Calculated properties

1. AcAu (Cmcm), no spin: r2SCAN meta-GGA cell volume per atom 31 A^3/atom
2. AlTe (aluminum monotelluride) (P63/mmc): optB86b-vdW cell volume per atom 31 A^3/atom
3. SrNi2Si (Pmmn): r2SCAN meta-GGA cell volume per atom 18 A^3/atom
4. CaDy2Te4 (P2/m): r2SCAN+rVV10 cell volume per atom 34 A^3/atom
5. Sr7Cu8ZnO16 (Cm): HSE06 hybrid DFT cell volume per atom 13 A^3/atom
6. Zr2PS2 (R-3m): r2SCAN meta-GGA cell volume per atom 22 A^3/atom
7. Bi11In20MoSe48 (P1): r2SCAN+rVV10 cell volume per atom 28 A^3/atom
8. AgZn18W17N36 (P-6m2): r2SCAN meta-GGA cell volume per atom 10 A^3/atom
9. SbAsS3 (Pnma): HSE06+D3 cell volume per atom 22 A^3/atom
10. W2B (ditungsten boride) (I4/mcm): r2SCAN meta-GGA cell volume per atom 12 A^3/atom; vs experiment: volume = 12.26 Å³/atom (diffraction)
11. Sr16SnV7O32 (C2/m): HSEsol cell volume per atom 13 A^3/atom
12. Ba2DySbO6 (Fm-3m): r2SCAN meta-GGA cell volume per atom 15 A^3/atom; vs experiment: volume = 14.98 Å³/atom (diffraction)
13. La2Ru3Ga9 (Cmcm): r2SCAN meta-GGA cell volume per atom 18 A^3/atom
14. Ba4Sn2O (P21/m): r2SCAN meta-GGA cell volume per atom 39 A^3/atom
15. Mg6In2N (P4/mmm): DFT (PBEsol) cell volume per atom 19 A^3/atom
16. SrLa23Al72 (P-6m2): r2SCAN meta-GGA cell volume per atom 22 A^3/atom